DFT results

| Compound | Space group | Theory | Theoretical bandgap energy [eV] | experimental value |
|---|---|---|---|---|
| NbCs<sub>2</sub>SeBr<sub>5</sub> | I4mm, #107 | HSE06 | 2.19 | - |
| ordered SnSe<sub>0.25</sub>S<sub>0.75</sub> | Pm, #6 | HSE06 | 1.02 | SnSe0.25S0.75 (alloy, orthorhombic, Pnma): smallest direct gap = 1.2 eV (film, UV-Vis transmission) |
| Co5PdSe8 | F-43m | HSE06 | 0.00 | - |
| RuP<sub>2</sub>O<sub>7</sub> | P-1, #2 | HSE06 | 2.28 | - |